According to PBE+D4, forsterite (Mg2SiO4) [Pnma] (remark: doubtful: it includes the strain energy of another functional's geometry) has a formation enthalpy of -2.84 eV/atom. Experimentally, Mg2SiO4 (Pnma) has a formation enthalpy of -2174 kJ/mol (298 K).
According to PBEsol, cubic indium nitride has a bulk modulus B_0 of 137 GPa. Experimentally, InN (wurtzite, P63mc) has a bulk modulus of 126 GPa.
At the PBEsol level, NiCuSe2S2 [P2/m, no. 10] shows a formation enthalpy of -0.22 eV/atom.
At the LDA level, a free-standing 2D crystal of Zr2VWSe8 (fixed Zr2VWS8 cell) shows a density of states within about 0.2 eV of the Fermi energy of 0.638 states/eV per atom and a degree of spin polarisation around E_F of 18.46 %.
According to PET-MAD-S 1.6 (machine-learned potential), Ca3BeF8 [Cmmm] has a lowest zone-centre optic mode frequency (negative when imaginary) of -293.6 cm^-1.
According to PBE, ordered Mg0.25Zn0.75O [Pmm2, no. 25] (+1.5% biaxial strain parallel to (001), zero out-of-plane strain) has a calculated minimum direct band gap of 1.121 eV. In the lab, Mg0.25Zn0.75O (alloy, P63mc) shows a band gap of 3.83 eV (film, optical absorption).
At the RPBE level, ordered LiI0.5Br0.5 [P4/mmm, no. 123] shows a m_e* of 0.34 m_e.
According to r2SCAN, trigonal BaSi2 [P-3m1] (-4.5% biaxial strain in the (0001) plane, other dimensions held) (remark: without LO-TO splitting) has a highest Γ-point phonon frequency of 487 cm^-1. Experimentally, BaSi2 (orthorhombic, Pnma) has a highest zone-centre phonon of 486 cm⁻¹ (film, Raman microscopy).
According to PBEsol, MoMn5Ir2 [Amm2] (+0.8% biaxial strain in the (010) plane) has a mean atomic volume of 12.1 Å3/atom.
At the PBE level, Pt3Ni3Al2 [Pmmm, no. 47] (+0.8% isotropic strain within the (001) plane) shows a density of states within about 0.2 eV of the Fermi energy of 0.752 states/eV per atom, a degree of spin polarisation around E_F of -35.33 %, a maximum spin magnetic moment on a single atom of 0.409 μB, an elastic strain energy of 1.108 meV atom⁻¹ and a mean in-plane normal stress in the tension-positive convention of 1.819 GPa.
At the LDA level, CsO3Cl [Pmn21, no. 31] (+1.5% isotropic strain within the (100) plane) shows a calculated energy gap of 4.59 eV.
At the PBE level, ZnSnPAs [I212121] (-3% biaxial strain in the (001) plane) shows a longest Zn–X distance (X = first-shell neighbor) of 2.469 Å and a relative change in the (001) interplanar spacing of 2.793 %.
According to PBE, WTeMo2O12 [I4mm, no. 107] (+1% isotropic strain within the (001) plane) has a lattice constant a of 7.683 Å, a c-axis lattice parameter of 7.749 Å, a mass density of 5.049 g/cc, an average nearest-neighbor distance of 1.875 Å, a smallest first-neighbour distance of tellurium of 1.935 Å and a longest Te–X distance (X = first-shell neighbor) of 1.953 Å.
At the PET-OMAD-S (machine-learned potential) level, zirconium carbosulfide MAX phase (+1.2% isotropic strain within the (11-20) plane) shows an elastic strain energy of 4.248 meV atom⁻¹ and a mean in-plane normal stress in the tension-positive convention of 3.744 GPa.
At the PBE level, La2CrFeO6 [R-3, no. 148] (remark: doubtful) shows a density of states within about 0.2 eV of the Fermi energy of 1.201 states/eV per atom.
At the PBE level, barium indium niobate [P4/mmm, no. 123] (at a pressure of 12 GPa) shows a ΔV/V of -7.446 %.